Compound; Space group; Case; Functional; Result; experiment
SiGe7; P-4m2; -3% uniaxial strain along [110]; HSE; "computed minimum direct band gap 1.009 eV; energy relative to the unstrained structure 6.865 meV atom⁻¹; uniaxial normal stress (compression negative) -3.181 GPa"; -
ZnCd2CaSe4; R3m, rhombohedral; -; HSE; computed minimum direct band gap 1.778 eV; -
AlInCu2Se4; I-4, tetragonal; (001) plane strained biaxially by +1.5%, remaining dimensions unchanged; DD-PBE0; computed minimum direct band gap 1.057 eV; -
TlNbOBr4; C2; +5.4% shear strain between [010] and [100]; HSE; computed minimum direct band gap 2.098 eV; -
Mg2CaSb2; P-3m1, trigonal; +2% isotropic strain within the (0001) plane; HSE06@PBE; computed minimum direct band gap 1.560 eV; -
CsTlO2; R3m; -; WC; computed minimum direct band gap 1.151 eV; -
Zn5STe4; I-4m2; -; r2SCAN50; computed minimum direct band gap 4.479 eV; -
monoclinic ZrO2; -; -3.6% strain applied along the [010] axis; GW (G₀W₀@HSE06); computed minimum direct band gap 6.082 eV; unstrained ZrO2 (monoclinic, P21/c): smallest direct gap 5.3 eV (electron energy loss spectroscopy)
Cd2GeSiAs4; I-4, tetragonal; -; HSE03+SOC; computed minimum direct band gap 0.729 eV; -
SnGe2Si5; I-42m; -; r2SCAN50; computed minimum direct band gap 2.922 eV; -
h-BN; P63/mmc; started as P63/mmc; LMBJ; computed minimum direct band gap 6.383 eV; BN (hexagonal (layered), P63/mmc): smallest direct gap 6.42 eV (film, 300 K, photocurrent excitation spectroscopy)
Al2InBN4; P-42m, tetragonal; +1.2% strain applied along the [001] axis; HSE; computed minimum direct band gap 3.361 eV; -
Y2Sr2O5; C2/m, monoclinic; in the unit cell of Sr2Sc2O5; HSE; computed minimum direct band gap 4.695 eV; -
CuAu-ordered AlGaN2; -; at p = 3 GPa; HSE; computed minimum direct band gap 4.295 eV; -
YCuSe2; R-3m; -; r²SCAN; computed minimum direct band gap 2.418 eV; -
YBi3O4Se2; Amm2; +1% biaxial strain in the (001) plane; HSE; computed minimum direct band gap 2.543 eV; -
AlGaB2P4; Amm2, orthorhombic; -3% isotropic strain within the (001) plane; vdW-DF2; computed minimum direct band gap 1.180 eV; -
Al4PSb3; I-42m; on the lattice of Al4AsSb3; HSE; computed minimum direct band gap 1.682 eV; -
Au2LiNaF8; C2/m, monoclinic; +2.4% isotropic strain within the (001) plane; GW (G₀W₀@r2SCAN); computed minimum direct band gap 6.743 eV; -
GeSi5; I-4m2; -; r²SCAN; computed minimum direct band gap 0.788 eV; -
zircon-type VBiO4; -; -; r2SCAN50; computed minimum direct band gap 6.643 eV; -
Ga4In3P6As; R3m, rhombohedral; -3% isotropic strain within the (0001) plane; DSH; computed minimum direct band gap 1.724 eV; -
Pt2SeS; Fmmm; -; HSE; computed minimum direct band gap 1.486 eV; -
Al2PAs; P-4m2, tetragonal; -3% isotropic strain within the (110) plane; HSE; computed minimum direct band gap 1.884 eV; -